First-principles data

[DFT-PBEsol] BaZnAsH [P4/nmm]: shear modulus (Hill average) = 27.48 GPa, Young's modulus (Hill average) = 68.98 GPa, elastic constant C11 = 105.3 GPa, elastic constant C12 = 21.67 GPa, elastic constant C13 = 33.33 GPa
[MACE-MPA-0 (machine-learned potential)] ZrTaP [P-62m]: energy of formation = -0.95 eV per atom
[DFT-r2SCAN] Ge5Si3 [Cm], +2% biaxial strain in the (010) plane: energy relative to the unstrained cell = 10.05 meV/atom, mean in-plane stress, positive in tension = 3.606 GPa
[DFT-PBEsol] L12 TiAl3 [Pm-3m]: volume = 15.4 Å³ per atom
[PET-OMat-S (machine-learned potential)] CuIn2PSe2 [I-4m2]: elastic constant C44 = 33.26 GPa, Poisson's ratio (Hill average) = 0.308, longitudinal speed of sound in a polycrystal = 4.109 km/s, transverse speed of sound in a polycrystal = 2.166 km/s, elastic Debye temperature = 244.3 K
[DFT-r2SCAN] SrMgAl [P4/nmm]: density of states within about 0.2 eV of the Fermi level = 0.619 states/eV per atom, Drude plasma energy (mean over directions) = 3.884 eV, Drude plasma energy (in the basal plane) = 4.564 eV, Drude plasma energy (along c) = 1.895 eV, resistivity times mean free path, ρλ (mean over directions) = 18.59 10⁻¹⁶ Ω m², resistivity times mean free path, ρλ (in the basal plane) = 13.52 10⁻¹⁶ Ω m²
[HSEsol] BaPbI [R3̄m], [112̄0] axis strained uniaxially by +3%: calculated band gap = 0.00 eV
[DSH] Ge₃PO₄F₃ [P1]: calculated band gap = 7.07 eV
[DFT (LDA)] GePb2Te3 [P-3m1], at 6 GPa (remark: without LO-TO splitting): top optical phonon = 164 cm⁻¹
[DFT-r2SCAN] Na₂PbI₄ [Cmmm], -2.4% (001) biaxial strain (remark: without LO-TO splitting): top optical phonon = 155 cm⁻¹
[HSE12] Nb₆RhAu [Pm3̄]: calculated band gap = 0.00 eV
[optPBE-vdW] SrLaAg2Pb2 [P-3m1]: calculated band gap = 0.00 eV
[LAK] Rb2Pt [Fm-3m]: mean electron mass = 0.62 electron masses
[DFT-r2SCAN] MgCd₃Zn₃Te₇ [R3m]: volume = 32.1 Å³ per atom
[DFT-r2SCAN] Sc₂AlF₉ [P3̄m1], -1.6% (0001) biaxial strain: energy relative to the unstrained cell = 2.813 meV/atom, mean in-plane stress, positive in tension = -1.928 GPa
[DFT-PBEsol] Al₂SnS [I4̄2d] (remark: without LO-TO splitting): top optical phonon = 340 cm⁻¹
[DFT-r2SCAN] α-SrSiO₃, +0.8% (100) biaxial strain: lowest optical phonon at the zone centre (negative if imaginary) = 87.48 cm⁻¹
[rVV10] ordered GaTe₀.₅Se₀.₅ [P6̄m2], [112̄0] axis strained uniaxially by +1.2%: energy relative to the unstrained cell = 0.810 meV/atom, uniaxial stress, positive in tension = 0.755 GPa
[DFT-PBEsol] Ni2In3 [P-3m1], +0.8% uniaxial strain along [11-20] (remark: without LO-TO splitting): top optical phonon = 213 cm⁻¹
[DFT-r2SCAN] La₂RuAlO₆ [R3̄]: density of states within about 0.4 eV of the Fermi level = 0.322 states/eV per atom, spin polarisation near the Fermi level = -90.13 %, largest spin moment on one atom = 0.647 μB
[DFT-PBEsol] Sn₅PbTe₆ [P3̄1m]: bulk modulus = 42 GPa
[DFT-PBEsol] ordered Cd₀.₂Hg₀.₈Se₀.₄Te₀.₆ [I4̄m2] (remark: without LO-TO splitting): top optical phonon = 156 cm⁻¹
[DFT-HSE06] ordered PbSi₁.₅Ge₁.₅ [Cm]: energy of formation = 0.26 eV per atom
[DFT-PBEsol] Hf₆Nb₂CrIn₃ [Cmmm]: energy of formation = -0.12 eV per atom
[WC] WPtNi [I4mm]: volume = 13.7 Å³ per atom
[DFT-PBEsol] KScS2 [P-3m1]: hole mass (harmonic mean over directions) = 0.466 m_e, shear modulus (Hill average) = 30.92 GPa, Young's modulus (Hill average) = 77.46 GPa, elastic constant C11 = 99.38 GPa, elastic constant C12 = 32.76 GPa
[DFT-PBEsol] rock-salt HfN [Fm3̄m], [110], [001] shear strain component = +1.8%: lowest optical phonon at the zone centre (negative if imaginary) = 500.4 cm⁻¹, electron-phonon coupling constant λ = 0.713, electrons' mean free path at 300 K = 6.055 nm
[vdW-DF2] BaS₂ [I4/mcm], +1.5% (001) biaxial strain: energy relative to the unstrained cell = 3.467 meV/atom, mean in-plane stress, positive in tension = 1.305 GPa
[HSE06+D3] MgGeO₃ [P2₁/m]: calculated band gap = 5.21 eV [experiment: MgGeO3 (Pbca): optical gap = 5.68 eV (polycrystal, 295 K, diffuse reflectance)]
[PET-OMat-S (machine-learned potential)] Ti₄ZnCoN₂ [Amm2], -1.2% (010) biaxial strain: lowest optical phonon at the zone centre (negative if imaginary) = 29.03 cm⁻¹
[DFT-PBEsol] CdCuGe2P4 [I-4]: energy of formation = -0.05 eV per atom
[DFT-r2SCAN] layered perovskite Sr₂TiO₄, [100], [001] shear strain component = +1.5%: calculated band gap = 2.42 eV [experiment: Sr2TiO4 (I4/mmm): optical gap = 3.46 eV (from a Tauc plot for an indirect gap, at an unstated temperature, by diffuse reflectance, on a powder)]